MgHF₃ [P2₁/m] was studied in r2SCAN+rVV10 shifted to the HSE06 gap, where its direct absorption onset at α = 1 μm⁻¹ equals 9.67 eV, its theoretical optical absorption onset relative to E_g equals 0.09 eV, its direct absorption onset at α = 10 μm⁻¹ equals 10.46 eV, its direct optical absorption coefficient α at λ = 589 nm equals 0.00 per μm and its ideal PCE at 0.5 μm absorber thickness (direct transitions only) equals 0.0 %.
Within DFT (r2SCAN), Ru₃Sc₇ [C2/m] is found to have a reflectivity for light of wavelength 450 nm of 55 %, a reflectivity for light of wavelength 550 nm of 57 %, a reflectivity for light of wavelength 633 nm of 57 % and a reflectivity for light of wavelength 650 nm of 57 %.
Within hybrid DFT (HSE06), Ni₁₅Co₄Ge [P4/mmm] is found to have a theoretical E_g of 0.00 eV.
Within hybrid DFT (HSE06), cotunnite-type BaBr₂ is found to have a theoretical smallest valence-to-conduction band separation at the same k-point of 5.34 eV, a bandgap calculated with spin–orbit coupling (SOC) of 5.16 eV and a theoretical lowest direct energy gap with spin–orbit effects of 5.16 eV.
Within DFT (r2SCAN), monoclinic ScOF [P21/c] is found to have a r2SCAN E_g w/o SOC of 5.04 eV.
cubic RuSrO₃ was studied in DFT (r2SCAN), where its bulk modulus B equals 184 GPa. In experiments on RuSrO3 (orthorhombic perovskite, Pnma), the bulk modulus is 192 GPa (powder, 300 K, high-pressure XRD equation of state).
sodalite-type Al₆Sr₄O₁₂Se was studied in DFT (r2SCAN), where its modulus of rigidity (G) equals 34.6 GPa, its Young's modulus E equals 91.8 GPa, its ν equals 0.33, its ρ equals 3.21 g/cm^3, its inverse volume compressibility equals 88.0 GPa and its A^U equals 0.34.
Within DFT (r2SCAN), Al₃ZnSc₃Si₂ [P6̄2m] is found to have a reflectance dip wavelength of 480 nm and a R at the reflectance dip of 51 %.